The neutral O vacancy in layered LiVO₂ was studied in r2SCAN+U, where its total magnetic moment difference (cell with one vacancy minus perfect cell) equals 0.00 μB. AlGaIn2As4 on AlGa3As2Sb2 at +0% strain, cation first was studied in PBEsol, where its magnitude of the barrier strain equals 0.279 %. LiBa₃Pd₆Ag₂ (space group #166) (spin-paired calculation) was studied in r²SCAN, where its computed band gap equals 0.00 eV. Within r²SCAN, Lu2Ni2O7 (space group Fd-3m) is found to have a total magnetic moment per atom of 0.00 μB/atom. Within PBE electron-phonon scattering with PBE bands corrected to HSE06, in an energy-diffusion equation, a cubic (3C) AlGaN₂ layer with a thickness of 20 µm and a doping density of 4 × 10¹⁵ cm⁻³ is found to have a drift velocity of electrons at the breakdown electric field of 0.988 10⁷ cm/s. Within the study of a defect (r2SCAN+rVV10, against HSE06's band edges), the H self-interstitial in K₂PdH₆ (space group #225) is found to have a defect formation energy at mid-gap under the most favorable growth conditions of 0.71 eV. Within r2SCAN+rVV10, Li3YI6 (space group P31m) is found to have a heat of formation of -1.41 eV per atom. In experiments on YGa2 (P6/mmm), the volume is 21.05 Å³/atom (diffraction). YGa₂ (space group #191) was studied in PBE, where its volume per atom equals 21.1 Å³ per atom. ecandrewsite (ZnTiO₃) was studied in HSE06, where its total magnetic moment per atom equals 0.00 μB/atom. GdNiAl₄ (space group #63) was studied in r²SCAN, where its heat of formation equals -0.57 eV per atom. In the lab, Zn2SiO4 (rhombohedral, R-3) shows a density of 4.2 g/cm³. Zn2SiO4 (space group I-42d) was studied in r²SCAN, where its mass density equals 4.67 g/cm^3, its E_hull (compound itself excluded from the hull) equals 15 meV atom⁻¹ and its cohesive energy (E_coh) equals 4.96 eV per atom. NaAlTi₂O₆ (space group #148) was studied in r²SCAN, where its total magnetic moment per atom equals 0.00 μB/atom. Within r²SCAN, Y₂ScO₃Br₃ (space group #12) is found to have a total magnetic moment per atom of 0.00 μB/atom. Within PBE, the (110) surface of L21 LaCu₂In is found to have a surface energy σ of 0.96 J/m^2. The (100) surface of TiNbSi3Sb (space group Cmcm) was studied in PET-MAD, where its machine learning force field (MLFF) energy of nondissociative H₂ adsorption at MLFF-relaxed geometries equals -0.53 eV. CsSi₂(NH)(NH₂)N₂ (space group #4) was studied in r2SCAN+rVV10, where its total magnetic moment per atom equals 0.00 μB/atom.